Computed values

formula  space group  method  result  experimental value
orthorhombic bismuth(III) fluoride  -  r²SCAN  density 8.33 g/cm³; energy above competing phases 21 meV/atom; cohesive energy 3.82 eV/atom  BiF3 (phase not stated): density 8.3 g/cm³, cohesive energy 3.47 eV per atom (heats of formation)
gadolinium(II) iodide  P2/c, No. 13  r²SCAN+rVV10  density 6.21 g/cm³; energy above competing phases 96 meV/atom; cohesive energy 3.84 eV/atom; states at Fermi level 0.57 per eV per atom  -
Y4MnFe3O12  P21/c  r²SCAN  formation energy -2.86 eV/atom  -
KTaSe₃  Cmc2₁, No. 36  r²SCAN  net magnetic moment 0.00 μB/atom  -
Zr₅Nb₃Cd₂Al₄  Pmm2, No. 25  r²SCAN  formation energy -0.32 eV/atom  -
manganous fluoride  P-1, No. 2  r²SCAN+U  formation energy -2.88 eV/atom  MnF2 (P42/mnm): formation enthalpy -855.1 kJ/mol (powder, 298.15 K, solid-state emf)
Mg₂HfNi₃  P-3m1, No. 164  r²SCAN  net magnetic moment 0.00 μB/atom  -
rubidium iron tetrafluoride  P4/mbm, No. 127  r²SCAN with spin-orbit coupling in second variation  anisotropy constant K in r2SCAN 0.15 MJ/m³; anisotropy energy per magnetic atom in r2SCAN 0.086 meV; orbital moment of the most magnetic atom in r2SCAN 0.009 μB  -